Computed values

crystal & symmetry & system & functional & average volume per atom [Å³ per atom] & expt. \\
\hline
zinc blende GaAs & - & - & GFN1-xTB (tight binding) & 24.1 & volume 22.59 Å³/atom (diffraction) \\
TiIr3 & I4/mmm & - & PBE+SOC & 14.7 & TiIr3 (Pm-3m): volume 14.21 Å³/atom (diffraction) \\
Heusler HfNi$_2$Sn & - & - & DFT (LDA) & 14.3 & volume 15.19 Å³/atom (diffraction) \\
antifluorite Li$_2$Te & - & - & vdW-DF & 24.6 & volume 22.93 Å³/atom (diffraction) \\
rock salt LiF & - & - & PBE+D3 & 8.1 & volume 8.17 Å³/atom (diffraction) \\
B2 ScRu & - & - & DFT (LDA) & 15.5 & volume 16.43 Å³/atom (diffraction) \\
NaCl-type KI & - & pressure: 4 GPa & PET-OMAD-S (machine-learned potential) & 35.0 & KI (Fm-3m) at ambient pressure: volume 44.09 Å³/atom (diffraction) \\
CsCl-type RuAl & - & - & DFT-PBE & 13.6 & volume 13.39 Å³/atom (diffraction) \\
SrMg2Sb2 & P-3m1 & -2% biaxial strain in the (0001) plane & DFT (r2SCAN) & 29.6 & unstrained SrMg2Sb2 (P-3m1): volume 29.96 Å³/atom (diffraction) \\
Li & #229 & pressure: 1 GPa & DFT (r2SCAN) & 19.6 & Li (Im-3m) at ambient pressure: volume 21.63 Å³/atom (293 K, diffraction) \\
antiperovskite Sc$_3$AlC & #221 & - & rev-vdW-DF2 & 18.1 & - \\
hexagonal ReB$_2$ & - & uniaxially strained by +1% along [0001] & DFT (r2SCAN) & 9.1 & unstrained ReB2 (P63/mmc): volume 9.08 Å³/atom (diffraction) \\
InGa2PBi2 & I-4m2 & - & PET-OMat-S (machine-learned potential) & 30.9 & - \\
cubic AlAs & - & pressure: 4 GPa & PBE+D3 & 22.0 & AlAs (F-43m) at ambient pressure: volume 22.67 Å³/atom (diffraction) \\
KLaS$_2$ & #166 & (0001) biaxial strain, ε = +3% & DFT (LDA) & 28.2 & unstrained KLaS2 (R-3m): volume 28.79 Å³/atom (300 K, diffraction) \\
TaMo$_3$ & #221 & - & DFT-PBEsol & 16.2 & - \\
D022 NbAl$_3$ & - & - & DFT-PBE & 16.0 & - \\
CsCl-type MgPd & Pm-3m & - & PET-OMAD-S (machine-learned potential) & 15.5 & volume 15.19 Å³/atom (diffraction) \\
hexagonal HfB$_2$ & - & pressure: 10 GPa & DFT (r2SCAN) & 9.5 & HfB2 (P6/mmm) at ambient pressure: volume 9.90 Å³/atom (diffraction) \\
L10 AuCu & - & - & DFT (r2SCAN) & 14.5 & volume 14.39 Å³/atom (diffraction) \\
MgZn$_2$S$_3$ & #156 & - & DFT-PBEsol & 20.3 & - \\
In$_2$Ni & #140 & - & DFT-PBE & 19.1 & - \\
zinc blende CdTe & #216 & - & DFT (r2SCAN) & 35.0 & volume 34.01 Å³/atom (diffraction) \\
Hf2Pd & I4/mmm & +1% biaxial strain in the (001) plane & DFT-PBEsol & 19.0 & unstrained Hf2Pd (I4/mmm): volume 19.48 Å³/atom (diffraction) \\